crystal; symmetry; system; theory; remark; result; experiment
lithium gallate (LiGaO2); I-42d; temperature: 300, carriers: electrons, doping: 19; r2SCAN's bands with HSE06's correction to the gap (with spin-orbit coupling); -; bandgap calculated with spin–orbit coupling (SOC) 5.07 eV; LiGaO2 (Pna21): optical gap = 5.6 eV (at an unstated temperature, on a sample made by ion exchange)
KHoS2; R-3m; temperature: 300, carriers: holes, doping: 19; derived from HSE06 and from r2SCAN's bands with HSE06's correction to the gap (with spin-orbit coupling); 4f levels left out; bandgap calculated with spin–orbit coupling (SOC) 3.09 eV; -
SnYSbO6; P312; -; hybrid DFT (HSE06); -; "bandgap calculated with spin–orbit coupling (SOC) 5.06 eV; decomposition energy ΔEd (compound minus competing phases) 11 meV per atom"; -
MgIBr; P3m1; temperature: 300, carriers: holes, doping: 19; derived from HSE06 and from r2SCAN's bands with HSE06's correction to the gap (with spin-orbit coupling); -; bandgap calculated with spin–orbit coupling (SOC) 3.89 eV; -
Ga2ZnGeN4; P-42m; temperature: 300, carriers: holes, doping: 19; r2SCAN's bands with HSE06's correction to the gap (with spin-orbit coupling); -; bandgap calculated with spin–orbit coupling (SOC) 2.68 eV; Ga2ZnGeN4 (alloy, P63mc): band gap = 3.02 eV
Bi2Mg2Ba; P-3m1; temperature: 300, bands: hse06, carriers: electrons, doping: 19; derived from HSE06 and from r2SCAN's bands fitted to HSE06's (with spin-orbit coupling); -; bandgap calculated with spin–orbit coupling (SOC) 0.44 eV; -
platinum(II) iodide (PtI2); C2/m; temperature: 300, carriers: electrons, doping: 19; derived from HSE06 and from r2SCAN's bands with HSE06's correction to the gap (with spin-orbit coupling); -; bandgap calculated with spin–orbit coupling (SOC) 1.44 eV; -
NbHS2; R3m; -; derived from HSE06 and from r2SCAN's bands fitted to HSE06's (with spin-orbit coupling); -; bandgap calculated with spin–orbit coupling (SOC) 2.29 eV; -
Sn2Cs2O3; R-3m; temperature: 300, carriers: holes, doping: 19; derived from HSE06 and from r2SCAN's bands with HSE06's correction to the gap (with spin-orbit coupling); -; bandgap calculated with spin–orbit coupling (SOC) 1.61 eV; -
PbICl; Pnma; temperature: 300, bands: hse06, carriers: holes, doping: 19; derived from HSE06 and from r2SCAN's bands fitted to HSE06's (with spin-orbit coupling); -; bandgap calculated with spin–orbit coupling (SOC) 2.77 eV; -
Hf3Ba4PoO12; R-3; -; hybrid DFT (HSE06); -; "bandgap calculated with spin–orbit coupling (SOC) 3.61 eV; volumetric mass density 8.17 g/cm3; decomposition energy ΔEd (compound minus competing phases) 21 meV per atom"; -
CaAlTeBr3; P3m1; temperature: 300, carriers: holes, doping: 19; derived from HSE06 and from r2SCAN's bands with HSE06's correction to the gap (with spin-orbit coupling); -; bandgap calculated with spin–orbit coupling (SOC) 3.25 eV; -
CuBSeS; Cc; temperature: 300, bands: hse06, carriers: holes, doping: 19; derived from HSE06 and from r2SCAN's bands fitted to HSE06's (with spin-orbit coupling); -; bandgap calculated with spin–orbit coupling (SOC) 2.36 eV; -
tetragonal lead titanate; P4mm; temperature: 300, carriers: holes, doping: 19; r2SCAN's bands with HSE06's correction to the gap (with spin-orbit coupling); -; bandgap calculated with spin–orbit coupling (SOC) 3.19 eV; -
strontium hydride (SrH2); P63/mmc; -; r2SCAN's bands with HSE06's correction to the gap (with spin-orbit coupling); -; bandgap calculated with spin–orbit coupling (SOC) 2.17 eV; -
beta-silicon nitride; -; temperature: 300, bands: hse06, carriers: electrons, doping: 19; derived from HSE06 and from r2SCAN's bands fitted to HSE06's (with spin-orbit coupling); -; bandgap calculated with spin–orbit coupling (SOC) 5.79 eV; Si3N4 (amorphous): band gap = 4.8 eV (photoelectron spectroscopy)
Ca2Rb2TeO6; C2/m; -; derived from HSE06 and from r2SCAN's bands fitted to HSE06's (with spin-orbit coupling); -; bandgap calculated with spin–orbit coupling (SOC) 4.39 eV; -
Cd2CuLuSe4; P3m1; temperature: 300, bands: hse06, carriers: electrons, doping: 19; derived from HSE06 and from r2SCAN's bands fitted to HSE06's (with spin-orbit coupling); -; bandgap calculated with spin–orbit coupling (SOC) 1.50 eV; -
chalcopyrite zinc silicon phosphide; -; temperature: 300, carriers: electrons, doping: 19; r2SCAN's bands with HSE06's correction to the gap (with spin-orbit coupling); -; bandgap calculated with spin–orbit coupling (SOC) 1.96 eV; band gap = 2.13 eV (chalcopyrite, 300 K, pseudodirect, undoped)
Tm2O2S; P-3m1; -; r2SCAN's bands with HSE06's correction to the gap (with spin-orbit coupling); 4f levels left out; bandgap calculated with spin–orbit coupling (SOC) 4.08 eV; -
KAg2Cl3; Immm; -; derived from HSE06 and from r2SCAN's bands with HSE06's correction to the gap (with spin-orbit coupling); -; bandgap calculated with spin–orbit coupling (SOC) 2.68 eV; -
MgAgAs-type SnAuSc; -; temperature: 300, carriers: electrons, doping: 19; derived from HSE06 and from r2SCAN's bands (with spin-orbit coupling); -; bandgap calculated with spin–orbit coupling (SOC) 0.10 eV; -
SnHgLi2Te4; I-42m; -; derived from HSE06 and from r2SCAN's bands with HSE06's correction to the gap (with spin-orbit coupling); -; bandgap calculated with spin–orbit coupling (SOC) 1.02 eV; -
β-tellurium dioxide; -; temperature: 300, bands: hse06, carriers: holes, doping: 19; derived from HSE06 and from r2SCAN's bands fitted to HSE06's (with spin-orbit coupling); -; bandgap calculated with spin–orbit coupling (SOC) 3.34 eV; optical gap = 3.7 eV (optical absorption)